Simulation summary

We ran r²SCAN on ZrPdIn₂ in P4/mmm and found that its electron-phonon resistivity at 300 K is 14.2 μΩ-cm. We ran HSE on MgAg₂SnSe₃Te in Cm and found that its ΔEf is -0.55 eV atom⁻¹. We ran r²SCAN on BaGe₂ (barium digermanide) in P-3m1 and found that its lowest ω_opt(Γ) (< 0 if imaginary) is 101.3 cm⁻¹. Experimentally, MnNi (P4/mmm) has a volume of 11.89 Å³/atom (diffraction). When MnNi in Cmmm is calculated with PET-OMat-S (machine-learned potential), the average volume per atom is 11.4 Å³/atom. We ran HSE on Y₆Pd₂LiHg₃ in I4mm and found that its ΔEf is -0.67 eV atom⁻¹. When CsLiTeCl6 in P312 (at 2 GPa) is calculated with revPBE0, the computed direct gap Eg,dir is 4.569 eV. We ran SCAN+rVV10 on La4S4TeSe in C2/m and found that its conduction-band effective mass is 0.67 m0. When YScInN₃ in P3m1 is calculated with PET-OMAD-S (machine-learned potential) (remark: without LO-TO splitting), the highest phonon wavenumber at q = 0 (without LO–TO splitting) is 599 cm⁻¹. When Co₃Ga₂Ge in Cmmm (shear strain of +2.4% between the [100] and [001] directions) is calculated with r²SCAN (remark: doubtful: two programs disagree under PBEsol), the longest Co bond length in the first coordination shell is 2.972 Å. We ran M08-SO on Mg2AsN3 in Cmc21 and found that its computed band gap is 6.58 eV. When SrThBr₆ in R-3 (under biaxial strain of -1% in the (0001) plane) is calculated with r²SCAN, the out-of-plane strain normal to (0001) is 0.919 %. We ran GGA-PBEsol on NaRb2TlBr6 in R-3 and found that its computed direct gap Eg,dir is 1.362 eV.